DFT results

## ordered Mg0.5Zn0.5Sc (space group No. 225)
BLYP results
volume: 21 Å³ per atom

## Hf2Ge (space group No. 140)
OFR2 results
volume: 19 Å³ per atom

## MoFe2Ni (space group No. 123), P = 2.5 GPa
EAM (force field) results
remark: doubtful: it relaxed to a cell whose proportions differ from the given one's by over 8%
volume: 12 Å³ per atom

## HfZrCSe (space group No. 187)
GGA-PBEsol results
volume: 16 Å³ per atom

## Y2ScCuAg2O6 (space group C2)
GGA-PBEsol results
volume: 15 Å³ per atom

## SrCo3Ga2 (space group P6/mmm)
HSE results
remark: doubtful
volume: 18 Å³ per atom

## NaCaLaF6 (space group No. 143)
vdW-DF results
volume: 14 Å³ per atom

## TiV2Ga3 (space group Cmmm), -1.2% uniaxial strain along [010]
HSE results
volume: 14 Å³ per atom

## NaGaGeSe4 (space group I-4)
SCAN results
volume: 28 Å³ per atom

## tau-MnAl, +0.5% uniaxial strain parallel to [100]
HISS results
remark: doubtful
volume: 16 Å³ per atom

## WRu3 (space group No. 221)
r²SCAN results
volume: 14 Å³ per atom

## LaSc2Ga3 (space group No. 123), -0.8% equibiaxial strain in (001)
GGA-PBEsol results
volume: 20 Å³ per atom

## SrCaCdAsSb (space group No. 36), +2% uniaxial strain parallel to [100]
r²SCAN results
volume: 30 Å³ per atom

## K4OBrI (space group I4mm)
HSE results
volume: 34 Å³ per atom

## Al3SbS4Se2 (space group No. 8)
vdW-DF3-opt1 results
volume: 25 Å³ per atom

## In5AlAs6 (space group No. 156)
HSE results
volume: 28 Å³ per atom

## SrAgI6 (space group No. 2)
SOGGA results
volume: 42 Å³ per atom

## CaYAgGa (space group F-43m)
r²SCAN results
volume: 24 Å³ per atom

## 2H delafossite AgAlO2, -1% equibiaxial strain in (0001)
OFR2 results
volume: 11 Å³ per atom
expt.: unstrained AgAlO2 (P63/mmc): volume 11.09 Å³/atom (diffraction)

## BiTaO4 (space group No. 5)
HSE results
volume: 15 Å³ per atom
expt.: BiTaO4 (Pnna): volume 13.72 Å³/atom (diffraction)

## Pb4GeTe5 (space group No. 139)
optB88-vdW results
volume: 35 Å³ per atom

## ordered Sc0.5Ga0.5N (space group No. 99)
HSE results
volume: 10 Å³ per atom

## Ba3Sc2Cu2O5S2 (space group No. 139)
BEEF-vdW results
volume: 17 Å³ per atom

## MgPb3Sn2Te6 (space group No. 12), P = 4 GPa
GGA-PBEsol results
volume: 29 Å³ per atom

## RbCu3Se2 (space group No. 164)
PET-OMAD-S (machine-learned potential) results
volume: 26 Å³ per atom

## β-HfMo2O8, -2% equibiaxial strain in (001)
r²SCAN+rVV10 results
volume: 12 Å³ per atom

## δ-WN
GGA-PBEsol results
volume: 10 Å³ per atom
expt.: volume 10.23 Å³/atom (diffraction)

## Ti3O (space group No. 167)
r²SCAN+SOC results
volume: 14 Å³ per atom
expt.: Ti3O (P-31c): volume 13.72 Å³/atom (diffraction)

## CdZnSeTe (space group P3m1)
PBEsol0+SOC results
volume: 28 Å³ per atom

## B2 PdAl (space group Pm-3m)
vdW-DF3-opt2 results
volume: 14 Å³ per atom

## KAcPH (space group No. 129)
mBEEF results
volume: 23 Å³ per atom

## Fe2Co3Sn (space group No. 164)
GGA-PBEsol results
volume: 12 Å³ per atom